compound	space group	system	theory	remark	result	lab value
NbOI2	C2, monoclinic	-1% uniaxial strain along [001]	r2SCAN+rVV10	without LO-TO splitting	highest Γ-point phonon frequency 463 cm⁻¹	unstrained NbOI2 (C2): highest zone-centre phonon = 612 cm⁻¹ (Raman)
LaScAl2O6	I-42m, tetragonal	-	DFT (PBE)	-	calculated density 5.340 g/cm3; average nearest-neighbor distance ⟨dNN⟩ 1.987 Å; lattice constant a 5.268 Å; c 7.480 Å; mean bond length between the Sc site and its 4 nearest neighbours 2.184 Å	-
Sb2S3	R-3m	-	PBE+D3(BJ)	without LO-TO splitting	highest Γ-point phonon frequency 289 cm⁻¹	-
PbGeSeS3	P1	-	HSE06@PBE	-	computed E_gap 1.46 eV	-
ordered Hf0.5Zr0.5O2	Pban, orthorhombic	-	DFT (PBEsol)	without LO-TO splitting	highest Γ-point phonon frequency 711 cm⁻¹	-
K2CuSb	Cmcm, orthorhombic	+1% biaxial strain in the (001) plane	r2SCAN meta-GGA	-	atomic volume 32.9 Å3/atom	-
FeSi-type CoSi	-	-0.5% biaxial strain in the (001) plane	GFN1-xTB (tight binding)	-	lowest optical phonon frequency at Γ (imaginary shown as negative) 166.8 cm⁻¹	-
AlB3N4	C2/m, monoclinic	at 2 GPa	r2SCAN+D3(BJ)	-	longest B bond length in the first coordination shell 1.512 Å; change in cell volume -6.369 %	-
CuWO4	P-1, triclinic	+1% uniaxial strain along [010]	DFT (PBE)	-	lattice constant a 4.844 Å; cell parameter along the b axis 4.989 Å; c 6.025 Å; calculated density 7.243 g/cm3; average nearest-neighbor distance ⟨dNN⟩ 1.870 Å; shortest O–X distance (X in the first shell) 1.794 Å	CuWO4 (triclinic cuproscheelite, P-1): a = 4.709, b = 5.845, c = 4.884 Å (powder x-ray diffraction, on the paper's own axes); unstrained CuWO4 (P-1): density = 7.5 g/cm³ (298 K)
WTeSe	-	nanosheet	DFT (PBE)	doubtful	electron affinity χ 3.29 eV	-
In2GaAlS6	P-6m2	-	DFT (PBEsol)	-	K0 83 GPa	-
ReO3-type WO3	-	-	SevenNet-0 (machine-learned potential)	-	relative energy E_rel (reference: P-421m structure) 1.39 meV atom⁻¹	-
Fe2CoNi	I4/mmm	-	MACE-MPA-0 (machine-learned potential)	-	atomic volume 11.5 Å3/atom	-
VNbS4	Cmmm, orthorhombic	-	DFT (PBEsol)	-	atomic volume 18.2 Å3/atom	-
ordered SiAs0.5P0.5	-	nanosheet, +4% biaxial strain in its plane	DFT-LDA	-	computed E_gap 1.33 eV	-
ordered GaTe0.5Se0.25S0.25	-	nanosheet, +1% uniaxial strain along a shortest lattice vector	DFT (PBE)	-	computed minimum direct band gap 1.590 eV	-
Sr3SnSe	P3m1, trigonal	-	DFT (PBE)	-	computed minimum direct band gap 0.649 eV	-
wurtzite CuI	-	+1.6% uniaxial strain along [0001]	GFN1-xTB (tight binding)	-	atomic volume 29.9 Å3/atom	unstrained CuI (P63mc): volume = 28.51 Å³/atom (diffraction)
Ba2YInSe5	Cmc2_1, orthorhombic	+3% biaxial strain in the (001) plane	PET-OMat-S (machine-learned potential)	-	atomic volume 32.0 Å3/atom	unstrained Ba2YInSe5 (Cmc21): volume = 29.37 Å³/atom (153 K, diffraction)
NiPd	R-3m, rhombohedral	-	PET-OMat-S (machine-learned potential)	-	relative energy E_rel (reference: P4/mmm structure) 31.12 meV atom⁻¹	-
MnFe2CoPd2	P2/m, monoclinic	on the lattice of MnFe2CoNi2	DFT (PBE)	-	net magnetization 1.84 μB per atom	-
V2TaMoSi4	Pmm2, orthorhombic	-	AM05	-	N(E) within ~0.2 eV of EF 0.618 states/eV per atom	-
K3TaNb2O9	Amm2	+4.5% biaxial strain in the (100) plane, other dimensions held	r2SCAN meta-GGA	-	average nearest-neighbor distance ⟨dNN⟩ 2.072 Å; shortest K–X distance (X in the first shell) 2.770 Å; longest K bond length in the first coordination shell 3.193 Å	-
ordered BaZr0.5Ti0.5O3	P4mm, tetragonal	+1% uniaxial strain along [100]	DFT-LDA	without LO-TO splitting	highest Γ-point phonon frequency 765 cm⁻¹	-